Simulation summary

compound & space group & theory & remark & volume [Å^3/atom] & measured \\
\hline
KB3O5 & P21/c & r²SCAN & - & 12.1 & - \\
theta-CuAl2 & I4/mcm & AM05 & - & 14.4 & volume 14.96 Å³/atom (diffraction) \\
monoclinic chromium tetraphosphide & C2/c, #15 & rev-vdW-DF2 & - & 14.9 & - \\
CdCl2-type nickel dichloride & R$\bar{3}$m, #166 & AM05 & it relaxed far from the starting structure & 31.2 & volume 20.31 Å³/atom (diffraction) \\
D022 Pd$_{3}$Ta & - & rev-vdW-DF2 & - & 15.2 & volume 15.01 Å³/atom (diffraction) \\
orthorhombic potassium palladium selenide K$_{2}$PdSe$_{10}$ & Pbam, #55 & PBE+D3 & - & 28.1 & - \\
trigonal Pd$_{2}$In$_{3}$ intermetallic & P$\bar{3}$m1, #164 & PET-OMATPES (a learned potential that was trained on r2SCAN), at its own relaxed structure and not DFT's & - & 20.1 & - \\
Bi2CdS4 & C2/m & AM05 & - & 24.4 & - \\